First-principles data

According to GGA-PBEsol, Hg3SeTe2 (P3m1) has a bulk modulus B of 44 GPa.

Experiment gives Ge (Fd-3m) at ambient pressure a volume of 22.63 Å³/atom (diffraction). At the GFN1-xTB (tight binding) level, Ge (Im-3m) (at 0.5 GPa) shows a V/N of 18.3 A^3/atom.

At the GGA-PBE level, ordered Ga₀.₇₅Al₀.₂₅P (R3m, No. 160) (at p = 4.5 GPa) shows a lattice constant a of 3.827 angstrom, a unit cell dimension c of 74.96 angstrom, a crystallographic density D_x of 3.773 g/cm3, an average nearest-neighbor distance ⟨d_NN⟩ of 2.342 angstrom, a minimum first-shell distance around Ga of 2.341 angstrom and a distance from gallium to the furthest atom in its first coordination sphere of 2.348 angstrom.

According to B3LYP, Ba₂AgAuBi₂ (P6̄m2, No. 187) (-3% [0001] uniaxial strain) has a theoretical band gap of 0.00 eV.

According to GGA-PBEsol, AsAl2BN4 (Cm) (at 4 GPa) has a distance from aluminum to the furthest atom in its first coordination sphere of 1.918 angstrom and a volumetric change of -2.054 %.

According to mBJ, Li₂NbAsO₆ (R3, No. 146) has a CBM effective mass of 1.71 m_0.

According to GGA-PBE, ordered Cu₂Sb₀.₅As₀.₅ (P4mm, No. 99) (+2.25% (001) biaxial strain, out-of-plane dimension fixed) has an average nearest-neighbor distance ⟨d_NN⟩ of 2.576 angstrom, a minimum first-shell distance around Cu of 2.555 angstrom and a distance from copper to the furthest atom in its first coordination sphere of 2.845 angstrom.

At the GGA-PBE level, Nb₃Co₄Si₇ (Cmcm, No. 63) shows a V/N of 13.7 A^3/atom.